Calculated properties

Q: What does r2SCAN meta-GGA give for hexagonal LiZnSb (pressure: 6 GPa)?
A: The conduction-band effective mass is 0.32 m0.

Task: estimate the PET-MAD-S 1.6 (machine-learned potential) result for Ge1 Si7 (space group #6) (uniaxial strain ε = +1.2% along [001]).
Answer: softest optical mode frequency at q = 0 (negative if unstable) 96.82 cm^-1

Q: What does DFT (PBE) give for a sheet of TaAsBr (remark: doubtful)?
A: The vacuum work function is 3.91 eV.

Q: What does DFT (PBEsol) give for Al3 In1 O6 (space group #146)?
A: The volume per atom is 9.5 Å³/atom.

Q: What does DFT (PBEsol) give for a nanosheet of Bi1 Sb1 Sn1 Te4 (+3% equibiaxial in-plane strain)?
A: The average nearest-neighbor distance is 3.089 angstrom, the z_max − z_min of the atomic positions is 10.76 angstrom, the shortest Bi–neighbor distance in the first coordination shell is 3.063 angstrom and the longest Bi bond length in the first coordination shell is 3.259 angstrom.

Q: What does PET-OMat-S (machine-learned potential) give for Mn1 Zn1 (space group #221) (biaxially strained by -1% in the (110) plane)?
A: The volume per atom is 13.4 Å³/atom.
Experimentally, unstrained Mn1 Zn1 (Pm-3m) has a volume of 14.47 Å³/atom (diffraction).

Q: What does PET-OMat-S (machine-learned potential) give for Si3CGe2 (space group P3m1) (+1.5% biaxial strain in the (0001) plane)?
A: The E(ε) − E(0) is 4.478 meV per atom and the average in-plane stress (σxx + σyy)/2 (tensile > 0) is 2.613 GPa.

Q: What does rev-vdW-DF2 give for As1 Cl1 F4 Sn4 (space group #8) (biaxially strained by +2% in the (010) plane)?
A: The E(ε) − E(0) is 1.737 meV per atom and the average in-plane stress (σxx + σyy)/2 (tensile > 0) is 0.906 GPa.

Task: estimate the DFT (PBE) result for PdNi6AuIn4 (space group Pmm2) (+1.6% biaxial strain in the (001) plane).
Answer: unit cell dimension a 4.490 angstrom, b 5.275 angstrom, length of lattice vector c 8.755 angstrom, ρ_calc 8.927 g/cm³, average nearest-neighbor distance 2.569 angstrom and shortest Pd–neighbor distance in the first coordination shell 2.530 angstrom

Q: What does DFT (PBE) give for Ti8C5 (space group R-3m) (at 4 GPa)?
A: The DOS near EF (about ±0.4 eV) is 0.500 states/eV per atom.

Q: What does r2SCAN meta-GGA give for N1 Ta1 (space group #194)?
A: The heat of formation is -1.06 eV atom⁻¹.
Experimentally, N1 Ta1 (hexagonal) has a formation enthalpy of -251 kJ/mol (298 K).

Task: estimate the PBE+U result for Co1 Fe1 O6 V2 (space group #2).
Answer: unit cell dimension a 5.064 angstrom, b 5.164 angstrom and length of lattice vector c 5.848 angstrom

Q: What does rev-vdW-DF2 give for hexagonal BN (biaxially strained by +2% in the (0001) plane)?
A: The conduction-band effective mass is 0.52 m0.

Task: estimate the mBJ result for C1 O4 Si1 (space group #109) ([110] axis strained by +2.4%, remaining dimensions unchanged).
Answer: conduction-band effective mass 0.48 m0

Task: estimate the r2SCAN+rVV10 result for PbZn5S2Se4 (space group Cm).
Answer: conduction-band effective mass 0.21 m0

Task: estimate the DFT (PBE) result for Na4TeO5 (space group P-1).
Answer: volume per atom 12.8 Å³/atom
Experimentally, it has a volume of 11.88 Å³/atom (diffraction).